r2SCAN meta-GGA gives CoMoRu2 (11-20) [P-6m2] (4.0 Å slab) a density of states within about 0.2 eV of the Fermi level of 0.729 states/eV per atom, a spin polarisation near the Fermi level of -19.21 % and a largest spin moment on one atom of 2.127 μB.

DFT (PBEsol) gives neutral Al on the Ag site (5-fold site) in Ag3Al4Ca2Mg [P-4m2] (30 atoms per supercell, pure elements as reference) a formation energy of 0.00 eV.

PET-OMat-S (machine-learned potential) gives the (110) surface of Pd3AuZn4 [P4/mmm] (8.2 Å film) a surface energy of 1.08 J/m².

r²SCAN+SOC predicts that a neutral In-site vacancy (13-fold site) in In3Ti4W [P4/mmm] (simulation box of 32 atoms) has a density of states within about 0.4 eV of the Fermi level of 0.736 states/eV per atom.

SG4 predicts that Co2ZnB [P21/m] has a density of states within about 0.4 eV of the Fermi level of 0.792 states/eV per atom.

PET-OMat-S (machine-learned potential) gives a Sb substitutional on As (site 3 of 6) in As6Ga7InP2 [Cm] (1 out of 12) a substitution energy of 0.53 eV.

r2SCAN meta-GGA predicts that Fe4Ni5 (010) [Immm] (13.2 Å slab) (remark: doubtful: a label or description may not fit the structure that was computed) has a surface energy of 2.59 J/m².

r²SCAN+D3(BJ) gives neutral Sn on the S site (site 1 of 8) in S8SnTi2Zr [P3m1] (simulation box of 36 atoms) a computed widest gap near the Fermi level of 0.580 eV and a computed gap between filled and empty levels of 0.000 eV.

HSE06 hybrid DFT gives neutral La on the Ga site (12-fold site) in Ga9La3Mg2 [C2/m] (simulation box of 28 atoms) a density of states within about 0.4 eV of the Fermi level of 0.349 states/eV per atom.

r2SCAN meta-GGA predicts that Ba3Bi8O20Sr5 [Pm] has a volume of 20.2 Å³ per atom.

HSE06 hybrid DFT gives C2NbSi (100) [Pmn2_1] (6.3 Å slab) a computed smallest direct gap of 0.655 eV.

HSE06 hybrid DFT predicts that CdHf4Mg3Pt6 [Pm] has a formation energy of -0.96 eV per atom.

r2SCAN meta-GGA gives Zn substituting for Ga (site 2 of 3) in Y2Pt3PdGa4 [C222] (1 in 12) a lattice constant a of 5.817 Å, a lattice constant b of 5.812 Å, a lattice constant c of 10.81 Å, a mean distance from the doped site to its 4 nearest neighbours of 2.572 Å and a change in volume per atom of -0.154 %.

DFT (PBEsol) gives a Cd substitutional on Cu in CuGaPt2Sr [I-4m2] (1 out of 5) a density of states within about 0.4 eV of the Fermi level of 0.428 states/eV per atom.

r²SCAN+rVV10 predicts that the (110) surface plane of MgC2 (magnesium acetylide) [P4_2/mnm] (13.9 Å slab) has an electron affinity of 4.00 eV.

DFT-LDA predicts that a (100) film of CoSe2 (cobalt diselenide) (approx. thickness 9 Å, S instead of the outermost Se) has a density of states within about 0.2 eV of the Fermi level of 0.751 states/eV per atom.

HSE06 hybrid DFT gives W3Si5Ge [C2] a computed band gap of 0.40 eV.

r²SCANh gives ordered Cd0.5Zn0.5O [P3m1] a computed widest gap near the Fermi level of 1.019 eV and a computed gap between filled and empty levels of 1.019 eV.

r2SCAN meta-GGA predicts that Ti6IrNi [Pm-3] has a volume of 15.3 Å³ per atom.

TM predicts that fluorite-type uranium dinitride has a volume of 12.0 Å³ per atom. When it is measured, the volume is 12.48 Å³/atom (diffraction).

r2SCAN meta-GGA gives Zn3Zr2 (110) [Fdd2] (7.7 Å slab) a mean distance to the nearest neighbour of 2.578 Å, a distance between the film's outermost nuclei of 6.529 Å and a shortest distance between two atoms of 2.442 Å.

PBEsol+SOC gives an Y substitutional on U in Cu2Ge2U [I4/mmm] (1 out of 5) a density of states within about 0.4 eV of the Fermi level of 1.051 states/eV per atom, a net spin moment of the cell of 8.594 μB, a largest spin moment on one atom of 1.890 μB and a largest orbital moment on one atom, in size of 2.592 μB.

r2SCAN meta-GGA predicts that PtScSn (10-10) [P6_3mc] (7.8 Å slab) has a computed band gap of 0.00 eV.

HSE06 hybrid DFT predicts that the (11-20) surface of SrAuP [P-6m2] (6.4 Å film) has an electron affinity of 3.59 eV.

r²SCAN+D3(BJ)-ATM gives Cu2GeSTe3Zn [Cm] a density of states within about 0.4 eV of the Fermi level of 0.109 states/eV per atom.

HSE06 hybrid DFT gives Co2Y6Zn [Immm] a density of states within about 0.4 eV of the Fermi level of 0.754 states/eV per atom.

r2SCAN meta-GGA gives AgAlCu2 (110) [P4mm] (6.5 Å slab) (remark: doubtful: the k-mesh, or the interpolation on it, may be too coarse) a density of states within about 0.2 eV of the Fermi level of 0.303 states/eV per atom.

HSE06 hybrid DFT gives a (110) film of Hf5RuRh4 (about 9 Å thick) a density of states within about 0.2 eV of the Fermi level of 0.365 states/eV per atom.

DFT (PBEsol) gives neutral Te on the Zn site (site 2 of 2) in ordered Hg0.5Zn0.5Te [C222] (simulation box of 24 atoms) (remark: doubtful: it relaxed to a cell whose proportions differ from the given one's by over 8%) a computed gap between filled and empty levels of 0.000 eV.

r²SCAN+SOC gives NaPRb2 [P6_3/mmc] a hole mass (harmonic mean over directions) of 1.278 m_e.

r2SCAN meta-GGA predicts that a Co substitutional on Fe in L10 FeNi [P4/mmm] (1 out of 16) has a substitution energy of -0.04 eV.

PET-OMat-S (machine-learned potential) gives C5NbTa3V [R3m] a formation energy of -0.56 eV per atom.